{"formula": "Ga5AlN3Sb3", "sg": "Pm", "xc": "MACE-MPA-0 (machine-learned potential)", "V/N [Å³/atom]": 22.7}
{"formula": "tetragonal KScTi2O6", "sg": "No. 121", "xc": "MACE-MPA-0+D3(BJ) (machine-learned potential)", "remark": "without LO-TO splitting", "highest optical phonon frequency at Γ [cm-1]": 798}
{"formula": "tetragonal WIrO6", "sg": "No. 123", "case": "-1% (100) biaxial strain", "xc": "PBE", "V/N [Å³/atom]": 13.5}
{"formula": "tetragonal NbTiO4", "sg": "No. 123", "case": "+1.6% [001] uniaxial strain", "xc": "PBEsol", "N(E) within ~0.2 eV of E_F [states/eV per atom]": 0.638, "near-E_F spin polarization [%]": 92.11, "largest local spin magnetic moment μ_spin [Bohr magnetons]": 0.378, "energy difference ΔE with respect to the unstrained lattice [meV/atom]": 3.932, "uniaxial stress (tension positive) [GPa]": 8.131}
{"formula": "tetragonal Cu2MnSnTe4", "sg": "No. 121", "xc": "r2SCAN", "V/N [Å³/atom]": 29.3}
{"formula": "Ti2V2CN", "sg": "C2/m", "case": "-0.5% biaxial strain in the (001) plane", "xc": "GFN1-xTB (tight binding)", "energy difference ΔE with respect to the unstrained lattice [meV/atom]": 0.303, "avg. in-plane stress (+ = tension) [GPa]": -1.449}
{"formula": "trigonal Ag2CoAl", "sg": "No. 156", "case": "at 2.5 GPa", "xc": "rev-vdW-DF2", "remark": "doubtful", "average Fermi velocity [10⁵ m/s]": 3.779}
{"formula": "orthorhombic Re3Ga", "sg": "No. 63", "xc": "PBEsol", "V/N [Å³/atom]": 14.7}
{"formula": "orthorhombic ordered In0.75Ga0.25P0.25As0.75", "sg": "No. 25", "case": "+0.75% [100] uniaxial strain", "xc": "PET-OMat-S (machine-learned potential)", "energy difference ΔE with respect to the unstrained lattice [meV/atom]": 0.370, "uniaxial stress (tension positive) [GPa]": 0.569}
{"formula": "hexagonal germanium monotelluride", "sg": "No. 186", "measured": "GeTe (R3m): formation enthalpy -33.4 kJ/mol (298 K)", "xc": "r2SCAN", "remark": "doubtful: it includes the strain energy of another functional's geometry", "enthalpy of formation [eV atom⁻¹]": 0.14}
{"formula": "tetragonal FeCoB2", "sg": "No. 119", "case": "+0.5% [100] uniaxial strain", "xc": "PBEsol", "V/N [Å³/atom]": 7.7}
{"formula": "Pb2SnTiO6", "sg": "P4mm", "case": "started as P4mm", "xc": "HSE06", "calculated band gap [eV]": 3.49}
{"formula": "ScIn2Ga3N6", "sg": "P31m", "xc": "MACE-MPA-0 (machine-learned potential)", "V/N [Å³/atom]": 13.6}
{"formula": "tetragonal cesium lead tribromide", "sg": "No. 140", "xc": "HSE06@PBE", "remark": "doubtful: the k-mesh, or the interpolation on it, may be too coarse", "calculated band gap [eV]": 2.50}
{"formula": "AgCu3In2", "sg": "Amm2", "xc": "PBEsol", "unit cell dimension a [Å]": 4.580, "lattice constant b [Å]": 4.604, "length of lattice vector c [Å]": 8.862, "ρ [g/cc]": 9.386, "average nearest-neighbour interatomic distance [Å]": 2.658, "shortest center-to-vertex distance in the Ag coordination polyhedron [Å]": 2.619}
{"formula": "hexagonal diplatinum silicide", "sg": "No. 194", "measured": "Pt2Si (I4/mmm): volume 15.49 Å³/atom (diffraction)", "xc": "MACE-MPA-0 (machine-learned potential)", "remark": "doubtful: it relaxed to a cell whose proportions differ from the given one's by over 8%", "V/N [Å³/atom]": 15.0}
{"formula": "rhombohedral copper gallium oxide", "sg": "No. 160", "case": "at 1.5 GPa", "measured": "CuGaO2 (delafossite) at ambient pressure: optical gap 3.6 eV (direct absorption edge)", "xc": "WC", "calculated band gap [eV]": 0.00}
{"formula": "tetragonal HfZr2NbO8", "sg": "No. 82", "case": "-3% [001] uniaxial strain", "xc": "LDA", "remark": "doubtful", "N(E) within ~0.4 eV of E_F [states/eV per atom]": 0.327}
{"formula": "orthorhombic arsenic(III) chloride", "sg": "No. 19", "case": "[001] axis strained by -3%, remaining dimensions unchanged", "xc": "rev-vdW-DF2", "energy difference ΔE with respect to the unstrained lattice [meV/atom]": 1.702, "uniaxial stress (tension positive) [GPa]": -0.648}
{"formula": "orthorhombic ordered Ga0.5Al0.5P0.5Sb0.5", "sg": "No. 25", "xc": "LDA", "G_Hill [GPa]": 38.83, "polycrystalline Young's modulus (Hill) [GPa]": 98.51, "Hill-averaged Poisson ratio": 0.269, "empirically estimated Vickers hardness [GPa]": 5.863, "polycrystalline P-wave velocity [km/s]": 5.309}
{"formula": "hexagonal Cu2CoSe3", "sg": "No. 187", "xc": "PBE+rVV10L", "calculated band gap [eV]": 0.00}
{"formula": "SnSSe", "case": "two-dimensional crystal", "xc": "HSE06@PBE", "remark": "doubtful: the step to a band edge, which was taken from another method's bands, may not hold here", "IP [eV]": 6.18}
{"formula": "trigonal Co2NiSi6", "sg": "No. 164", "case": "-1.5% (0001) biaxial strain", "xc": "PBE", "N(E) within ~0.2 eV of E_F [states/eV per atom]": 0.238}
{"formula": "monoclinic ZrPt3Si3Ge", "sg": "No. 6", "case": "at 12 GPa", "xc": "PBE", "V/N [Å³/atom]": 15.2}
{"formula": "trigonal ordered W0.5Mo0.5N", "sg": "No. 156", "xc": "PBE", "unit cell dimension a [Å]": 2.938, "length of lattice vector c [Å]": 6.359, "ρ [g/cc]": 10.75, "average nearest-neighbour interatomic distance [Å]": 1.995, "shortest center-to-vertex distance in the Mo coordination polyhedron [Å]": 2.004, "d_max from Mo to its first coordination shell [Å]": 2.059}
{"formula": "Ge3C", "sg": "R3m", "case": "at 8 GPa", "xc": "PBE", "DOS at E_F [states/eV per atom]": 0.155, "average Fermi velocity [10⁵ m/s]": 5.643}
{"formula": "hexagonal TaTi2N3", "sg": "No. 187", "xc": "r2SCAN", "net spin moment [μ_B/atom]": 0.31}
{"formula": "Ge3Si7", "sg": "R3m", "case": "+2% biaxial strain in the (0001) plane", "xc": "LDA", "calculated smallest direct gap [eV]": 0.560}
{"formula": "tetragonal Al3P2As", "sg": "No. 119", "xc": "rev-vdW-DF2", "compression modulus [GPa]": 78}
{"formula": "SnSiGe2", "sg": "P3m1", "case": "+2% biaxial strain in the (0001) plane", "xc": "PBE", "DOS at E_F [states/eV per atom]": 0.063, "energy difference ΔE with respect to the unstrained lattice [meV/atom]": 8.382, "avg. in-plane stress (+ = tension) [GPa]": 2.519}
{"formula": "rhombohedral MgNi4S6", "sg": "No. 148", "xc": "PBEsol", "V/N [Å³/atom]": 14.2}
{"formula": "In3Ga3S2Se4", "sg": "Cm", "case": "-1.5% biaxial strain in the (001) plane", "xc": "SevenNet-0+D3(BJ) (machine-learned potential)", "energy difference ΔE with respect to the unstrained lattice [meV/atom]": 2.285, "avg. in-plane stress (+ = tension) [GPa]": -0.971}